Simulation summary

Calculations on the (100) surface of Y3Pd2Zn9 (Immm) with DFT (r2SCAN) yield a specific surface energy of 1.32 J m-2.
Calculations on CuZn2GaTe4 (I-42m) with an independent-particle absorption spectrum (r2SCAN, shifted to HSE06's gap) yield a computed energy of the absorption threshold above the fundamental gap of 0.12 eV, a birefringence Δn at 589 nm of 0.072 and a n at 589 nm of 3.37.
Calculations on InMo3Se3 (P63/m) with r2SCAN+rVV10 yield a formation enthalpy of -0.50 eV per atom.
With DFT (r2SCAN), we obtain for Ca5MnO6(1 3 1) (No. 12) an ionization energy of 2.95 eV.
With r2SCAN+rVV10, we obtain for ZrAl2Ge (No. 139) a modulus of rigidity of 74 GPa and an E of 182 GPa.
Calculations on Zr3TiGe4O12 (Pm) with hybrid DFT (HSE06) (remark: without LO-TO splitting) yield an ω_max(Γ) of 785 cm-1.
Calculations on the (211) surface of Ti2Pt (Fd-3m) with DFT (r2SCAN) yield a specific surface energy of 2.22 J m-2.
With r2SCAN, from the optical spectrum, we obtain for δ-TaN a Drude plasma frequency of 10.99 eV.
With DFT (r2SCAN), we obtain for perovskite HoGaO3 a modulus of rigidity of 96 GPa and an E of 250 GPa.
Calculations on the (101) surface of LiSr2ReO6 (I4/m) with r2SCAN+rVV10 yield a specific surface energy of 0.90 J m-2.
With DFT (r2SCAN), we obtain for LaAlGe2 (No. 164) a relative width of the superconducting gap distribution on the Fermi surface in r2SCAN, with any spin-orbit coupling correction of 92 %, an intrinsic London penetration depth from r²SCAN, with any correction for spin-orbit coupling of 76 nm, a ξ0 (clean limit, r2SCAN + any SOC correction) of 88 nm, a λ × mean-squared phonon energy from r2SCAN (SOC correction included, if any) of 199 meV² and an Allen-Dynes logarithmic average frequency ωln (r2SCAN, any SOC correction included) of 9.0 meV.
With DFT (r2SCAN), we obtain for Ta3Al(0 0 1) (No. 63) a specific surface energy of 2.46 J m-2.
With r2SCAN+rVV10, we obtain for raspite (PbWO4) a formation enthalpy of -2.11 eV per atom. In the lab, PbWO4 (I41/a) shows a formation enthalpy of -1121 kJ/mol (298 K, Kubaschewski's thermochemical tables).
Calculations on the (112) surface of Mg3Ag4 (I4/mmm) with DFT (r2SCAN) yield a specific surface energy of 1.02 J m-2.
Calculations on HfSiSe (No. 129) with Eliashberg theory (on r2SCAN's linear response, with PBEsol's spin-orbit correction) yield a r2SCAN electronic specific heat coefficient γ, including any spin-orbit correction of 1.28 mJ/(mol K²), a superconducting transition temperature from anisotropic Eliashberg theory in r2SCAN, including any correction for spin-orbit coupling of 0.0 K, an electron-phonon mass enhancement parameter λ at the r2SCAN level, after any spin-orbit coupling correction of 0.16, a Tc from the isotropic Eliashberg equations using r2SCAN with any SOC correction applied of 0.0 K, a product λ⟨ω²⟩ of EPC constant and mean square phonon frequency of 132 meV² and an Allen-Dynes logarithmic average frequency ωln (r2SCAN, any SOC correction included) of 17.4 meV.
With r2SCAN+U, we obtain for Al2VO5 (C2/c) (temperature: 300) (remark: without scattering by spins) a largest principal value of the r2SCAN+U BTE lattice thermal conductivity tensor at 300 K of 16.54 W/m-K, a κl,avg (300 K, isotopically pure, BTE, r²SCAN+U) of 14.87 W/m-K, a lattice thermal conductivity along the a axis at 300 K from the Boltzmann transport equation with r2SCAN+U of 13.74 W/m-K, a b-axis κL at 300 K from the phonon BTE with r2SCAN+U of 14.40 W/m-K and a c-axis lattice thermal conductivity at 300 K from the Boltzmann transport equation with r2SCAN+U of 15.75 W/m-K.
Calculations on CsSmGeSe4 (No. 19) with r2SCAN+rVV10 yield a modulus of rigidity of 12 GPa and an E of 30 GPa.
Calculations on HfTiIr(1 0 0) (No. 74) with DFT (r2SCAN) yield a specific surface energy of 2.43 J m-2.
With r2SCAN+rVV10, we obtain for CdC2O4 (No. 14) a highest zone-centre vibrational wavenumber excluding the longitudinal-optical (LO) shift of 1626 cm-1, a position of the strongest Raman peak between 120 and 400 cm⁻¹ of 180 cm-1, a differential Raman cross-section per unit volume of the most intense peak between 120 and 400 cm⁻¹ of 40.5 10⁻⁹ per cm and steradian, a peak area of the strongest Raman mode in the 120–400 cm⁻¹ region normalized to the area of the entire spectrum of 11 % and a total Raman scattering efficiency in the 120–400 cm⁻¹ range (excluding LO modes) of 117.0 10⁻⁹ per cm and steradian.
With DFT (r2SCAN), we obtain for CaHoFe2O6 (No. 31) a formation enthalpy of -2.56 eV per atom.
With r2SCANh, we obtain for Ba8In8O19 (No. 8) a formation enthalpy of -2.28 eV per atom.
With r2SCAN+rVV10, we obtain for CuHg2BSe4(1 0 2) (No. 82) a specific surface energy of 0.39 J m-2.
Calculations on Sr2ZrSe4 (No. 55) with r2SCAN+rVV10 yield a formation enthalpy of -2.00 eV per atom.
Calculations on BaMn2O4 (Pbcn) with r2SCAN+U, quasi-harmonic to first order yield an average linear thermal expansion coefficient at 300 K (r2SCAN+U) of 11.2 ×10⁻⁶ K⁻¹, an average linear CTE (300–1000 K, r2SCAN+U) of 12.4 ×10⁻⁶ K⁻¹, a thermodynamic Grüneisen parameter at 300 K from r2SCAN with a Hubbard U correction of 1.26 and an isochoric thermal pressure coefficient γV at 300 K from r2SCAN with a Hubbard U correction of 2.88 MPa/K.